First-principles data

Within HSE06, Mg$_4$CuAg$_3$Sb$_4$ in P$\bar{4}$3m, #215 (remark: doubtful: it includes the strain energy of another functional's geometry) is found to have a formation energy referenced to the F$\bar{4}$3m phases of MgAgSb and MgCuSb of 1.185 meV atom⁻¹.
Within OFR2, TaTi$_2$SiC$_4$ in P3m1, #156 (uniaxial [0001] strain of -2.4%) is found to have a cell volume per atom of 12.6 Å3/atom.
cubic double perovskite strontium magnesium molybdate was studied in r2SCAN, where its static relative permittivity equals 30.3.
GeSn3S7Se in P3m1 was studied in rVV10, where its cell volume per atom equals 23.2 Å3/atom.
Within PET-OMat-S (machine-learned potential), ordered Mg$_{0.5}$Hg$_{0.5}$SnTe$_2$ in P2/m, #10 (remark: without LO-TO splitting) is found to have a highest optical phonon frequency at Γ of 175 cm-1.
Within HSE06, ZrGeO4 in I41/a (-1.6% biaxial strain in the (100) plane) is found to have a theoretical E$_g$^dir of 5.989 eV, an E$_{strain}$ of 6.774 meV atom⁻¹ and an average in-plane normal stress (+ tensile, − compressive) of -6.681 GPa.
Li2BaCaBi2 in P-3m1 was studied in PET-OMat-S (machine-learned potential) (remark: without LO-TO splitting), where its highest optical phonon frequency at Γ equals 329 cm-1.
ZrPb in Cmcm was studied in HSE06, where its theoretical band-gap energy equals 0.00 eV.
Within HSE06, SrPbCu$_2$P$_2$ in P$\bar{3}$m1, #164 (remark: without LO-TO splitting) is found to have a highest optical phonon frequency at Γ of 265 cm-1.
Rb$_2$VMnF$_6$ in Fm$\bar{3}$m, #225 was studied in SevenNet-0 (machine-learned potential), where its lowest ω$_{opt}$(Γ) (< 0 if imaginary) equals 73.19 cm-1.
Cu2Ag2SnSb in P4mm was studied in r2SCAN, where its lowest ω$_{opt}$(Γ) (< 0 if imaginary) equals 58.53 cm-1.
Within MVS, lead dioxide in I4$_1$/amd, #141 ((100) plane strained biaxially by +3%, remaining dimensions unchanged) is found to have a theoretical E$_g$^dir of 0.481 eV.
Within PET-OMat-S (machine-learned potential), CaInAlSe$_4$ in I$\bar{4}$, #82 is found to have a cell volume per atom of 30.9 Å3/atom.
wurtzite cadmium sulfide (applied [0001]–[1$\bar{1}$00] shear of +1.5%) was studied in PET-OMat-S+D3(BJ) (machine-learned potential), where its lowest ω$_{opt}$(Γ) (< 0 if imaginary) equals 40.55 cm-1, its orientation-averaged phonon thermal conductivity at 300 K equals 11.66 W/m-K, its κ$_L$ (⊥ c, 300 K) equals 11.00 W/m-K, its κ$_{ph}$ ∥ c at 300 K equals 13.00 W/m-K and its isotropic average of the lattice thermal conductivity tensor at 300 K in the absence of isotopic disorder equals 12.24 W/m-K. As measured, unstrained CdS (P63mc) has a thermal conductivity of 16 W/(m K) (300 K). As measured, unstrained CdS (greenockite, P63mc) has a thermal conductivity of 14 W/(m K) (in the basal plane). As measured, unstrained CdS (wurtzite, P63mc) has a thermal conductivity of 0.2 W/(cm K), or 20 W/(m K) (along c).
Within HSE06, BiSe in Fm-3m is found to have a density of states within about 0.2 eV of the Fermi energy of 0.670 states/eV per atom and a mean carrier speed at the Fermi energy of 10.65 10⁵ m/s.
InGaO$_3$ in Cmc2$_1$, #36 (uniaxial [100] strain of +0.75%) was studied in r2SCAN+D3(BJ) (remark: without LO-TO splitting), where its highest optical phonon frequency at Γ equals 721 cm-1.
Within PBEsol, V$_4$MoC$_4$ in I4/m, #87 is found to have a cell volume per atom of 9.8 Å3/atom.
Within PET-OMat-S (machine-learned potential), ScMoFe4 in F-43m is found to have a lowest ω$_{opt}$(Γ) (< 0 if imaginary) of 92.93 cm-1.
LiO in C2/m was studied in QSGW, where its theoretical band-gap energy equals 7.97 eV. Measurements on LiO (P63/mmc) find an optical gap of 3.0 eV (powder, 295 K, UV/Vis diffuse reflectance).
Fe$_3$Pt$_6$MnNi$_2$ in C2/m, #12 was studied in PBEsol (remark: not the ground state), where its density of states within about 0.4 eV of the Fermi energy equals 0.978 states/eV per atom, its spin polarisation of the electronic states near the Fermi level equals -26.89 %, its isotropic shear modulus μ (Hill approximation) equals 101.8 GPa, its E$_{Hill}$ equals 266.2 GPa, its highest Gamma-point phonon wavenumber of the calculated cell equals 253.2 cm-1 and its largest on-site spin moment equals 3.474 μ_B.
BaNiO3 in P63mc (-1.5% uniaxial strain along [11-20]) was studied in r2SCAN (remark: doubtful), where its E$_{strain}$ equals 1.402 meV atom⁻¹ and its uniaxial stress σ (positive in tension) equals -2.300 GPa.
Within r2SCAN, TiCoSi in P4/nmm (at 15 GPa) is found to have a lowest ω$_{opt}$(Γ) (< 0 if imaginary) of 186.0 cm-1.
TiCuAl2 in P4/mmm was studied in PBEsol, where its cell volume per atom equals 14.3 Å3/atom.
Within HISS, KInC$_2$O$_6$ in R$\bar{3}$, #148 (ε$_{biax}$ = -0.8% in the (0001) plane) is found to have a cell volume per atom of 13.1 Å3/atom.
Nb$_5$Mo$_3$ in P4/mmm, #123 ((100) plane strained biaxially by +2%, remaining dimensions unchanged) was studied in r2SCAN (remark: without LO-TO splitting), where its highest optical phonon frequency at Γ equals 232 cm-1.
TaWMo in Amm2 was studied in HSE06, where its theoretical band-gap energy equals 0.00 eV.
Within r2SCAN-L, Lu$_3$InGaN$_5$ in Imm2, #44 is found to have a theoretical band-gap energy of 1.54 eV.
Ta2TiGeSi5 in C2 was studied in r2SCAN, where its electrical resistivity at 300 K equals 15.8 μΩ cm.
Within r2SCAN, CaPd$_3$ZnAl in P2/m, #10 is found to have a lowest ω$_{opt}$(Γ) (< 0 if imaginary) of 74.04 cm-1.
MnPdNi$_{10}$ in C2/m, #12 was studied in MACE-MPA-0 (machine-learned potential) (remark: without LO-TO splitting), where its highest optical phonon frequency at Γ equals 274 cm-1.
Within LDA, ordered In$_{0.5}$Al$_{0.5}$P in P$\bar{4}$m2, #115 (ε$_{biax}$ = +1.5% in the (110) plane) is found to have a cell volume per atom of 22.5 Å3/atom.
Within r2SCAN, silver gallium selenide in P$\bar{4}$m2, #115 (+2.4% uniaxial deformation along [110], cell otherwise fixed) is found to have an average nearest-neighbour interatomic distance of 2.507 Å, a minimum distance from Ag to its nearest neighbors of 2.658 Å and a maximum first-shell bond length around silver of 2.658 Å.